| compound | space group | case | functional | result | lab value |
|---|---|---|---|---|---|
| cubic MgCuAl4O8 | #216 | +1% uniaxial deformation along [001] | GGA-PBEsol | density 4.044 g/cm3; average nearest-neighbour interatomic distance 1.919 Å; minimum first-shell coordination distance d_min of Al 1.909 Å; largest Al–ligand distance in the first coordination shell 1.932 Å; average Poisson strain -0.405 % | - |
| hexagonal IrCoGe | #194 | - | GGA-PBEsol | density 14.21 g/cm3; average nearest-neighbour interatomic distance 2.448 Å; a 4.035 Å; length of lattice vector c 5.367 Å; mean Co-site bond distance (CN = 3) 2.330 Å | - |
| cubic Sr2FeCuO6 | #225 | - | GGA-PBEsol | density 5.881 g/cm3; average nearest-neighbour interatomic distance 2.033 Å; a 7.613 Å; mean Cu-site bond distance (CN = 6) 1.950 Å | - |
| rhombohedral Sc2OSeTe | #160 | - | PBE+D3(BJ) | density 5.421 g/cm3; average nearest-neighbour interatomic distance 2.473 Å; a 3.661 Å; length of lattice vector c 24.73 Å; mean first-shell distance at the Sc site 2.533 Å | - |
| Pt4GeSi | Pmn21 | - | GGA-PBEsol | density 16.38 g/cm3; average nearest-neighbour interatomic distance 2.404 Å; a 3.537 Å; cell parameter along the b axis 6.575 Å; length of lattice vector c 7.679 Å; mean Pt-site bond distance (CN = 13) 2.878 Å | - |
| Ga5NP3As | Imm2 | - | r²SCAN | density 4.728 g/cm3; average nearest-neighbour interatomic distance 2.271 Å; a 3.766 Å; cell parameter along the b axis 3.766 Å; length of lattice vector c 26.27 Å; mean Ga-site bond distance (CN = 4) 2.302 Å | - |
| RuSe2 | P63/mmc | - | PBE+D3(BJ) | density 7.307 g/cm3; average nearest-neighbour interatomic distance 2.491 Å; a 3.409 Å; length of lattice vector c 11.70 Å; smallest separation between any ruthenium atom and another atom 2.491 Å | RuSe2 (pyrite, Pa-3): density 8.25 g/cm³ |
| orthorhombic NaCuCl2 | #38 | - | GGA-PBEsol | density 3.410 g/cm3; average nearest-neighbour interatomic distance 2.438 Å; a 3.546 Å; cell parameter along the b axis 3.455 Å; length of lattice vector c 12.52 Å; mean Cu-site bond distance (CN = 5) 2.498 Å | - |
| CsCl-type NiAl | - | - | GGA-PBEsol | density 6.061 g/cm3; average nearest-neighbour interatomic distance 2.480 Å; a 2.863 Å; mean Al-site bond distance (CN = 8) 2.480 Å | density 5.86 g/cm³, a = 2.88 Å (B2, kappa-iii precipitate in cast nickel-aluminium bronze) |
| tetragonal CrMn2GaN | #131 | - | DFT-LDA | density 7.997 g/cm3; average nearest-neighbour interatomic distance 2.006 Å; a 3.715 Å; length of lattice vector c 7.391 Å | - |
| tetragonal Rb2Mg5Sn3 | #139 | - | GGA-PBEsol | density 3.648 g/cm3; average nearest-neighbour interatomic distance 3.105 Å; a 4.992 Å; length of lattice vector c 23.70 Å; mean Rb-site bond distance (CN = 9) 3.816 Å | - |
| L12 YPt3 | Pm-3m | - | GGA-PBEsol | density 16.70 g/cm3; average nearest-neighbour interatomic distance 2.873 Å; a 4.063 Å; mean Pt-site bond distance (CN = 12) 2.873 Å | a = 4.069 Å (diffraction) |
| monoclinic Cu4HfSnO8 | #10 | - | GGA-PBE | density 6.842 g/cm3; average nearest-neighbour interatomic distance 1.982 Å; a 5.204 Å; cell parameter along the b axis 3.107 Å; length of lattice vector c 10.25 Å; ∠(a, c) of the conventional cell 95.87 deg | - |
| trigonal Pd3TeSe5 | #156 | - | PBE+D3(BJ) | density 7.759 g/cm3; average nearest-neighbour interatomic distance 2.555 Å; a 3.821 Å; length of lattice vector c 14.24 Å; mean Pd-site bond distance (CN = 6) 2.560 Å | - |
| tetragonal CsPbBrCl2 | #123 | - | GGA-PBEsol | density 4.393 g/cm3; average nearest-neighbour interatomic distance 3.065 Å; a 5.606 Å; length of lattice vector c 5.905 Å; mean Pb-site bond distance (CN = 6) 2.853 Å | - |
| HfGeO4 | R-3m | - | r²SCAN | density 8.848 g/cm3; average nearest-neighbour interatomic distance 2.100 Å; a 3.431 Å; length of lattice vector c 17.40 Å; mean Ge-site bond distance (CN = 8) 2.091 Å | - |
| tetragonal CuTaCo2 | #123 | - | GGA-PBE | density 11.84 g/cm3; average nearest-neighbour interatomic distance 2.544 Å; a 3.064 Å; length of lattice vector c 5.415 Å; mean Cu-site bond distance (CN = 8) 2.534 Å | - |
| trigonal HfTa2O6 | #164 | - | GGA-PBEsol | density 11.59 g/cm3; average nearest-neighbour interatomic distance 2.122 Å; a 3.581 Å; length of lattice vector c 8.212 Å; mean Ta-site bond distance (CN = 8) 2.139 Å | - |
| hexagonal Na6SiTe | #187 | - | GGA-PBE | density 2.081 g/cm3; average nearest-neighbour interatomic distance 2.953 Å; a 5.312 Å; length of lattice vector c 9.588 Å; mean Si-site bond distance (CN = 2) 2.886 Å | - |
| cubic Ni4N | #215 | +1% (001) biaxial strain | GGA-PBEsol | density 8.004 g/cm3; average nearest-neighbour interatomic distance 1.735 Å; minimum first-shell coordination distance d_min of N 1.735 Å; largest N–ligand distance in the first coordination shell 1.735 Å; out-of-plane strain normal to (001) -1.913 % | - |
| orthorhombic MgGeN2 | - | - | GGA-PBEsol | density 4.406 g/cm3; average nearest-neighbour interatomic distance 1.913 Å; a 5.499 Å; cell parameter along the b axis 6.620 Å; length of lattice vector c 5.175 Å; mean Ge-site bond distance (CN = 4) 1.868 Å | density 4.41 g/cm³ (X-ray density, X-ray powder diffraction), a = 5.494, b = 6.611, c = 5.166 Å (wurtzite-derived orthorhombic, powder, on the paper's own axes) |
| tetragonal ordered Sn0.5Ge0.5Pb7 | #111 | - | GGA-PBE | density 7.620 g/cm3; average nearest-neighbour interatomic distance 2.964 Å; a 6.948 Å; length of lattice vector c 13.96 Å; mean Pb-site bond distance (CN = 4) 3.029 Å | - |
| orthorhombic PbGe3O8 | #65 | - | GGA-PBE | density 7.018 g/cm3; average nearest-neighbour interatomic distance 1.939 Å; a 6.469 Å; cell parameter along the b axis 6.631 Å; length of lattice vector c 6.102 Å; mean Ge-site bond distance (CN = 6) 1.943 Å | - |
| cubic LiRhIn2 | #225 | - | GGA-PBE | density 8.107 g/cm3; average nearest-neighbour interatomic distance 2.826 Å; a 6.528 Å; mean Rh-site bond distance (CN = 8) 2.826 Å | - |